Q: What does GGA-PBE give for Y2Zr3Al3 (Amm2)?
A: The volume is 22.5 Å³ per atom.

Q: What does GGA-PBEsol give for SiGe (P-3m1) (+2.4% biaxial strain in the (0001) plane)?
A: The volume is 22.3 Å³ per atom.

Q: What does r²SCAN give for BiNbSe4 (Cmmm)?
A: The volume is 28.2 Å³ per atom.

Task: estimate the MACE-MPA-0 (machine-learned potential) result for RuCo2Ni (P4/mmm).
Answer: volume 11.8 Å³ per atom

Q: What does GGA-PBEsol give for RbFe2Bi2 (I4/mmm) (no spin)?
A: The volume is 24.5 Å³ per atom.

Q: What does PBE+U give for MgFeB3O7 (Cmme)?
A: The volume is 8.8 Å³ per atom.

Task: estimate the GGA-PBEsol result for TiSi (Cmmm).
Answer: volume 14.1 Å³ per atom

Task: estimate the rev-vdW-DF2 result for InAl5As6 (P3m1).
Answer: volume 24.4 Å³ per atom

Task: estimate the GGA-PBE result for Li2TaNbO6 (R3) (biaxially strained by +1.2% in the (0001) plane).
Answer: volume 11.0 Å³ per atom

Task: estimate the r²SCAN result for Ni3PtSi4 (Pm).
Answer: volume 12.7 Å³ per atom

Task: estimate the GGA-PBE result for Nb2CSi (Pmmn).
Answer: volume 14.2 Å³ per atom

Q: What does rev-vdW-DF2 give for ordered GaTe0.25Se0.75 (P-3m1) (P-3m1 atomic arrangement with 17% mixed pairs)?
A: The volume is 26.4 Å³ per atom.

Q: What does GGA-PBE give for VW (Cmmm)?
A: The volume is 14.8 Å³ per atom.

When KBr (Fm-3m) at ambient pressure is measured, the volume is 35.69 Å³/atom (diffraction).
Q: What does PET-MAD-S 1.6 (machine-learned potential) give for KBr (Pm-3m) (P = 4 GPa)?
A: The volume is 26.9 Å³ per atom.

Q: What does rev-vdW-DF2 give for GeWS2Te2 (P3m1)?
A: The volume is 22.6 Å³ per atom.

Task: estimate the GGA-PBE result for ordered Al0.5In0.5N (R3m).
Answer: volume 13.2 Å³ per atom